DFT results

As measured, YbP (Fm-3m) has an ordered moment of 0.79 μB (for Yb). With PBE0, we obtain for NaCl-type YbP an Yb spin moment of 1.00 μ_B.

With HSE06+D3, we obtain for BaYb2CuO5 in Pnma an Yb spin moment of 0.99 μ_B and a Cu spin moment of 0.71 μ_B.

Calculations on zircon-type VYbO$_{4}$ with vdW-DF3-opt2 yield an Yb spin moment of 0.82 μ_B.

Calculations on xenotime YbPO$_{4}$ with DFT (r2SCAN) yield an Yb spin moment of 0.95 μ_B.

When AgYbGe (P-62m) is measured, the ordered moment is 1.62 μB (for Yb, neutron diffraction). With hybrid DFT (HSE06), we obtain for AgYbGe in #189 an Yb spin moment of 0.00 μ_B.

With vdW-DF-cx, we obtain for YbNaP$_{2}$S$_{6}$ in #2 an Yb spin moment of 0.52 μ_B.

Measurements on YbAs (Fm-3m) find an ordered moment of 0.85 μB (rock salt, for Yb, earlier experiment). With OFR2, we obtain for rock salt YbAs an Yb spin moment of 0.00 μ_B.

With r2SCAN+rVV10, we obtain for YbKSiS$_{4}$ in #4 an Yb spin moment of 0.72 μ_B.